First-principles data

When the (0 0 1) surface plane of orthorhombic Ga2PtCa in Cmcm (d_slab = 6.9 Å) is calculated with GGA-PBEsol, the workfunction is 3.95 eV.

When a Ru_V center in monoclinic scandium orthovanadate in C2/c (1-in-4 replacement) is calculated with HSE (remark: doubtful), the calculated widest DOS gap near the Fermi level EF is 1.910 eV. In the lab, undoped ScVO4 (I41/amd) shows an optical gap of 3.49 eV (77 K, lowest band of the luminescence excitation spectrum).

When a V_Al^0 center (8-fold site) in tetragonal Al5Pt4Rh in P4/m (30-atom host supercell) is calculated with HSE, the density of states within about 0.4 eV of the Fermi energy is 0.338 states/eV per atom.

We ran GGA-PBEsol on a (110) film of YAlSi (about 7 Å thick (on the ordered crystal's own axes), with Cd for the outermost Al) and found that its density of states within about 0.2 eV of the Fermi energy is 0.572 states/eV per atom.

When the (1 0 0) surface plane of tetragonal uranium diarsenide in P4/nmm (d_slab = 7.8 Å) is calculated with PBEsol+SOC, the magnetization M is 0.26 μB per atom.

We ran r²SCAN on the (1 1 0) surface plane of cubic barium polonide in Fm-3m (d_slab = 5.0 Å) and found that its γ_surf is 0.44 J/m^2.

We ran PET-OMat-S (machine-learned potential) on a S_Se center (next to 1 Mo and 2 Ti) in a sheet of MoZrTi2Se8 (1-in-16 replacement) and found that its substitution energy is -0.26 eV.

When a V_O^0 center (5-fold site) in monoclinic AuSrO2 in C2/m (24-atom host supercell, chemical potentials taken from the elemental phases) is calculated with GGA-PBEsol, the formation energy E_f is 2.45 eV.